First-principles data

Within hybrid DFT (HSE06), NaBiTi2O6 (space group C2/m) is found to have a calculated E$_{g}$ (direct) of 4.223 eV and a harmonic mean of the directional hole effective masses of 1.173 m₀. When Na0.5Bi0.5TiO3 (alloy, R3c) is measured, the optical gap is 3.03 eV (ceramic, direct-gap Tauc plot, UV-visible Tauc plot). Within mBJ, zirconium titanate (space group P2/c, no. 13) (biaxial ε$_{∥}$ = -3%, (010) plane) is found to have a calculated E$_{g}$ (direct) of 4.368 eV. Experimentally, unstrained ZrTiO4 (alloy, Pbcn) has a band gap of 3.65 eV (diffuse reflectance at room temperature). Within TASK, SnPbMg$_{2}$Se$_{2}$Te$_{2}$ (space group P3m1, no. 156) (biaxial ε$_{∥}$ = -3%, (0001) plane) is found to have a calculated E$_{g}$ (direct) of 2.805 eV. KLaSn2O6 (space group P4/mmm) (+2.4% uniaxial strain along [100]) was studied in PBEsol+D3(BJ), where its calculated E$_{g}$ (direct) equals 1.919 eV. C$_{2}$ClNO (space group P-1, no. 2) was studied in r²SCAN+rVV10, where its calculated E$_{g}$ (direct) equals 3.615 eV. C20H13Br2Sb (space group P-1) was studied in HSE06+D3, where its calculated E$_{g}$ (direct) equals 3.838 eV. Within DFT (r2SCAN), K2TlNbO4 (space group I-42m) is found to have a calculated E$_{g}$ (direct) of 4.146 eV. Within mBJ, Ca$_{3}$MoO$_{6}$ (space group C2/m, no. 12) is found to have a calculated E$_{g}$ (direct) of 3.266 eV. Within hybrid DFT (HSE06), MgLi$_{2}$SiS$_{4}$ (space group I-42m, no. 121) (using the MgLi$_{2}$SiSe$_{4}$ cell parameters) is found to have a calculated E$_{g}$ (direct) of 4.013 eV and an optical transition energy (median) of 8.196 eV. HfSi$_{3}$C$_{4}$ (space group Amm2, no. 38) was studied in sX-LDA, where its calculated E$_{g}$ (direct) equals 2.208 eV and its harmonic mean of the directional hole effective masses equals 1.273 m₀. BaLi$_{4}$As$_{2}$ (space group R-3m, no. 166) was studied in DFT (r2SCAN), where its calculated E$_{g}$ (direct) equals 1.588 eV. C$_{16}$H$_{16}$N$_{2}$Se$_{4}$ (space group P-1, no. 2) (using the C$_{16}$H$_{16}$N$_{2}$S$_{4}$ cell parameters) was studied in HSE06+D3(BJ), where its calculated E$_{g}$ (direct) equals 2.109 eV. Zr$_{2}$Sn$_{3}$Se$_{10}$ (space group C2/m, no. 12) (+0.8% strain applied along the [010] axis) was studied in rSCAN, where its calculated E$_{g}$ (direct) equals 0.749 eV. BaPb$_{2}$P$_{2}$O$_{8}$ (space group R3m, no. 160) was studied in DFT (LDA), where its calculated E$_{g}$ (direct) equals 3.671 eV. BaPbSc$_{4}$O$_{8}$ (space group F-43m, no. 216) was studied in B3LYP, where its calculated E$_{g}$ (direct) equals 4.641 eV. Within DFT (r2SCAN), Mg$_{3}$MoN$_{4}$ (space group Pmn2$_{1}$, no. 31) is found to have a calculated E$_{g}$ (direct) of 3.517 eV. Within HSE12, AgInTe2 (space group I-42d) (at 2 GPa) is found to have a calculated E$_{g}$ (direct) of 1.360 eV. Measurements on AgInTe2 (I-42d) at ambient pressure find a smallest direct gap of 1.12 eV (300 K, absorption). Mg$_{2}$Zn$_{4}$SeTe$_{5}$ (space group P3m1, no. 156) (using the Cd$_{2}$Zn$_{4}$SeTe$_{5}$ cell parameters) was studied in hybrid DFT (HSE06), where its calculated E$_{g}$ (direct) equals 1.624 eV. Ba$_{2}$ZnAsSb (space group Cmc2$_{1}$, no. 36) (using the Sr$_{2}$ZnAsSb cell parameters) was studied in hybrid DFT (HSE06), where its calculated E$_{g}$ (direct) equals 1.100 eV. AlB$_{4}$N$_{5}$ (space group I-4, no. 82) was studied in hybrid DFT (HSE06), where its calculated E$_{g}$ (direct) equals 6.127 eV. Within PBEsol+U, BaSrTi2O6 (space group P4/mmm) (on the lattice of BaSrZr2O6) is found to have a calculated E$_{g}$ (direct) of 1.755 eV. In experiments on BaSrTi2O6 (alloy, Pm-3m), the smallest direct gap is 3.96 eV (film, optical transmittance). Within DD-RSH-CAM, Sr$_{4}$In$_{6}$O$_{12}$S (space group I-43m, no. 217) is found to have a calculated E$_{g}$ (direct) of 4.044 eV. Zn$_{4}$HgSeTe$_{4}$ (space group P1, no. 1) was studied in r²SCAN0, where its calculated E$_{g}$ (direct) equals 2.470 eV. Within DFT (r2SCAN), wurtzite cadmium selenide (space group P6$_{3}$mc, no. 186) (+2.4% uniaxial deformation along [1-100], cell otherwise fixed) is found to have a calculated E$_{g}$ (direct) of 1.024 eV. Experimentally, unstrained CdSe (P63mc) has a band gap of 1.8 eV (295 K).